face-centered cubic palladium; r2SCAN; stiffness matrix element C44: 61.82 GPa; ν_VRH: 0.398; longitudinal wave velocity of the polycrystalline aggregate: 4.488 km s⁻¹; aggregate shear-wave velocity V_S: 1.846 km s⁻¹; elastic Debye temperature θ_D: 252.6 K; vs experiment: C44 72 GPa (cubic, single crystal, 298 K, adiabatic), Poisson's ratio 0.39 (296 K, annealed), longitudinal speed of sound 4.57 km/s (ultrasonic), transverse speed of sound 1932 m/s, or 1.932 km/s (polycrystal, 293 K), Debye temperature 275 K (from elastic constants, elastic constants extrapolated to 0 K)
trigonal ordered Mg0.5Zn0.5O (P3m1), -1.6% uniaxial strain along [0001]; WC; theoretical E_g^dir: 1.646 eV; vs experiment: Mg0.5Zn0.5O (alloy, P63mc): band gap 4.5 eV (film)
ilmenite-type lithium tantalate; HSE06@PBE; theoretical VBM–CBM gap: 6.3 eV; vs experiment: LiTaO3 (near-stoichiometric ferroelectric LiTaO3, R3c): optical gap 4.7 eV (UV-visible-NIR absorption)
rhombohedral sodium fluoride Na2F3 (R-3c); HSEsol; theoretical VBM–CBM gap: 0.0 eV
hexagonal zirconium aluminum carbide Zr4Al3C6 (P63/mmc), at 10 GPa; vdW-DF-C09; average DOS within approximately ±0.4 eV of the Fermi level: 0.095 states/eV per atom
trigonal aluminum selenide (P-3m1); LDA; theoretical E_g^dir: 1.031 eV; vs experiment: Al2Se3 (defect wurtzite, P63mc): band gap 3.1 eV (300 K)
hexagonal Co6TiSiGe5 (P6mm), at 10 GPa; LDA; average volume per atom: 11 Å^3/atom
HfO2 (Fm-3m), on the lattice of CeO2; r²SCAN+rVV10; theoretical E_g^dir: 3.647 eV; vs experiment: unstrained HfO2 (phase not stated): smallest direct gap 5.9 eV
cubic lithium bismuthide, +2.4% biaxial strain in the (001) plane; PBE (remark: without LO-TO splitting); top zone-centre optical mode: 325 cm-1
orthorhombic potassium lanthanum titanium oxide KLaTi2O6 (Amm2); PBE; average electron effective mass: 1.01 m0
tetragonal Ni3CuAl4 intermetallic (P4/mmm), -1.5% uniaxial strain along [001]; PBEsol; average volume per atom: 12 Å^3/atom
tetragonal barium calcium hafnium oxide BaCaHf2O6 (P4/mmm); PBEsol (remark: doubtful); directionally averaged hole effective mass (harmonic mean): 1.226 m0
tetragonal rubidium copper aluminum nitride RbCuAlN2 (P-4m2), +1.5% biaxial strain in the (001) plane; LDA; theoretical VBM–CBM gap: 0.0 eV
orthorhombic cesium cobalt fluoride CsCo2F7 (Cmmm); r2SCAN; largest local magnetic moment (spin contribution): 3.140 μ_B
tetragonal cobalt ruthenium silicide CoRuSi2 (P4mm), at 3 GPa; PBE; volume change: -1.465 %
cubic rubidium lead trichloride, at 2 GPa; HSE06@PBE; theoretical VBM–CBM gap: 2.2 eV
rhombohedral indium gallium aluminum oxide In3GaAl4O12 (R3); r²SCAN+rVV10; theoretical E_g^dir: 3.413 eV
trigonal chromium nickel telluride CrNiTe2 (P-3m1), -1.5% uniaxial strain along [11-20]; PBEsol; average volume per atom: 19 Å^3/atom
rhombohedral AuAgZn6 intermetallic (R-3m); PBE; crystal density: 9.269 g cm⁻³; mean NN distance: 2.709 angstrom; length of lattice vector a: 4.445 angstrom; lattice parameter c: 21.89 angstrom; mean first-shell distance ⟨R⟩ for the Zn site: 2.887 angstrom
CuAu-ordered Ga0.5Al0.5N; PBE; length of lattice vector a: 3.168 angstrom; lattice parameter c: 4.462 angstrom; crystal density: 4.624 g cm⁻³; mean NN distance: 1.923 angstrom
trigonal Zr2SSe2Te (P3m1), +1% uniaxial strain along [1-100]; PBE+D3(BJ); average volume per atom: 25 Å^3/atom
tetragonal Al4P2AsSb (P-42m), -3.6% uniaxial strain along [110]; MACE-MPA-0 (machine-learned potential); min. optical phonon freq. at Γ (imag. as negative): 85.83 cm-1
trigonal cobalt nickel oxide CoNi5O6 (P-3m1); PBEsol (remark: doubtful); ΔE_f: -0.6 eV/atom
tetragonal K3BaSe2Br (P4/mmm); PBEsol (remark: doubtful); ε(0): 9
orthorhombic ordered MnP0.5As0.5 (Pmn21), +3% biaxial strain in the (001) plane, other dimensions held; PBEsol; degree of spin polarisation around E_F: -31.94 %; largest local magnetic moment (spin contribution): 1.727 μ_B; mean biaxial stress (tension positive): 9.467 GPa
tetragonal Cu2CdSiSe4 (I-4); PBE+D3(BJ); ΔE_f: -0.3 eV/atom
monoclinic B3Al2Sb5 (C2); MACE-MPA-0 (machine-learned potential); bulk modulus: 78 GPa
brizziite (sodium antimonate), +0.5% biaxial strain in the (0001) plane; LDA; average electron effective mass: 0.37 m0
tetragonal Fe4Co3Ni intermetallic (I4/mmm); EAM (force field) (remark: without LO-TO splitting); top zone-centre optical mode: 298 cm-1
1T-platinum diselenide (P-3m1), +1% uniaxial strain along [0001]; rev-vdW-DF2; average DOS within approximately ±0.2 eV of the Fermi level: 0.204 states/eV per atom; Fermi velocity averaged over the Fermi surface: 3.905 10⁵ m/s; ΔE vs. the undeformed cell: 0.152 meV/atom; stress along the uniaxial loading direction (positive for tension): 0.259 GPa
orthorhombic Au4PbSiP2As2 (Amm2); PET-OMat-S (machine-learned potential) (remark: without LO-TO splitting); top zone-centre optical mode: 384 cm-1
orthorhombic GaSn intermetallic (Imm2), -1% biaxial strain in the (001) plane; PBE; average volume per atom: 24 Å^3/atom